Crystal	Symmetry	System	Functional	Remark	Result	measured
Ag3Br4Li	C2/m	-	PBE	-	formation energy -0.7 eV/atom	-
BrC2Y3	P-3m1	(0001) plane strained biaxially by +1.5%	GW (G0W0 from PBE)	-	calculated band gap 0.4 eV	-
Pb3STe2	I4/mmm	-	PET-MAD-S 1.6 (machine-learned potential)	-	formation energy -0.5 eV/atom	-
GeO4Zr	Cmmm	uniaxial strain ε = +3% along [100]	PBEsol	without LO-TO splitting	highest zone-center phonon frequency 762 cm-1	unstrained GeO4Zr (I41/a): highest zone-centre phonon = 802 cm⁻¹ (powder, Raman spectroscopy)
face-centered cubic Ru	-	-	PBEsol	-	density 12.57 g/cm³; mean distance to the nearest neighbour 2.663 Å; lattice constant a 3.766 Å; mean distance from the Ru site to its 12 nearest neighbours 2.663 Å	Ru (hcp, P63/mmc): density = 12.4 g/cm³ (293 K)
NbO8RuV2	Cm	-	PET-OMat-S (machine-learned potential)	-	lowest optical phonon at the zone centre (negative if imaginary) 115.2 cm⁻¹	-
MgSnS2	P4mm	-	optB86b-vdW	doubtful: it includes the strain energy of another functional's geometry	formation energy -0.8 eV/atom	-
AsPSnZn	I212121	uniaxial strain ε = -0.75% along [001]	PBEsol	-	longest distance from As to its first shell of neighbours 2.599 Å; mean transverse strain 0.256 %	-
CaCuV4O12	P-1	-1.5% biaxial strain in the (001) plane	PET-OMat-S (machine-learned potential)	-	volume 14 Å³/atom	-
GdPd	Cmcm	-1% uniaxial strain along [010]	PBEsol	-	calculated band gap 0.0 eV	-
ordered SnS0.5Se0.5	Amm2	(001) plane strained biaxially by -0.5%	rev-vdW-DF2	doubtful: the gap is so narrow that the bands may be inverted	mean electron effective mass 0.19 m_e	-
GaInMgO4	R3m	-	PBE	-	calculated smallest direct gap 2.285 eV	-
ordered Hf0.5Zr0.5O2	P-4m2	uniaxial strain ε = -2% along [001]	MACE-MPA-0+D3(BJ) (machine-learned potential)	-	volume 11 Å³/atom	-
Ba2ZrTiO6	Fm-3m	-3.6% uniaxial strain along [001]	rigid-ion Morse (force field)	-	volume 14 Å³/atom	-
ordered Ta0.5Nb0.5C	P-6m2	-	PET-OMAD-S (machine-learned potential)	-	volume 11 Å³/atom	-
ZrSi5C2Ge4	Pm	-	PET-MAD-S 1.6 (machine-learned potential)	without LO-TO splitting	highest zone-center phonon frequency 875 cm-1	-
ordered NiZnSb0.5As0.5	P4mm	uniaxial strain ε = -1.5% along [001]	PBEsol	without LO-TO splitting	highest zone-center phonon frequency 243 cm-1	-
LiZn7	P-6m2	-	PBEsol	-	density of states within about 0.2 eV of the Fermi level 0.199 states/eV per atom	-
Ca2NiO6W	I4/m	-	PBE	-	hole mass (harmonic mean over directions) 0.736 m_e; largest spin moment on one atom 1.573 μB	Ca2NiO6W (P21/c): ordered moment = 1.94 μB (for Ni, at 10 K, by neutron diffraction, on a powder)
ilmenite-type MnO3Sn	-	uniaxial strain ε = +1.5% along [1-100]	PBEsol	-	largest spin moment on one atom 4.305 μB; energy relative to the unstrained cell 1.309 meV/atom; uniaxial stress, positive in tension 2.454 GPa	-
CaMnO6SrZr	Pmmm	-	MACE-MPA-0 (machine-learned potential)	-	volume 13 Å³/atom	-
rock-salt TiN	Fm-3m	+1.5% biaxial strain in the (001) plane	PBEsol	-	volume 10 Å³/atom	unstrained TiN (Fm-3m): volume = 9.51 Å³/atom (diffraction)
Ag	Fm-3m	-	rSCAN	-	mean Fermi velocity 14.65 10⁵ m/s	-
In2Mg2O5	P63/mmc	(11-20) plane strained biaxially by +1%	r2SCAN	-	strain normal to the (11-20) plane -1.007 %	-
spinel Mg2O4Si	-	uniaxial strain ε = -1% along [001]	rigid-ion Morse (force field)	-	volume 10 Å³/atom	unstrained Mg2O4Si (Fd-3m): volume = 9.36 Å³/atom (diffraction)
Ag3In4	I4/mmm	-	PBEsol	-	calculated band gap 0.0 eV	-
Co5CuSn2	Pmm2	-	PBEsol	-	density 9.850 g/cm³; mean distance to the nearest neighbour 2.503 Å; lattice constant a 4.202 Å; lattice constant b 5.298 Å; lattice constant c 4.511 Å; mean distance from the Co site to its 12 nearest neighbours 2.601 Å	-
CdPbTe2	R-3m	uniaxial strain ε = -2.4% along [0001]	r2SCAN	-	mean transverse strain 0.836 %	-
anti-K2NiF4-type Ca4OSb2	-	-	MACE-MPA-0+D3(BJ) (machine-learned potential)	-	volume 25 Å³/atom	volume = 25.53 Å³/atom (diffraction)
MnFePd3Ni3	P-4m2	-	PET-OMat-S (machine-learned potential)	-	bulk modulus 161 GPa	-
HfNbS4	-	sheet, fixed HfNbSe4 cell	PBEsol	-	mean distance to the nearest neighbour 2.499 Å; height between the outermost atoms 2.919 Å; mean distance from the S site to its 3 nearest neighbours 2.517 Å	-
InAlP2	P3m1	-2% biaxial strain in the (11-20) plane	PBE+D3(BJ)	-	calculated band gap 1.2 eV	Al0.5In0.5P (alloy, F-43m): smallest direct gap = 2.69 eV (film, 5 K)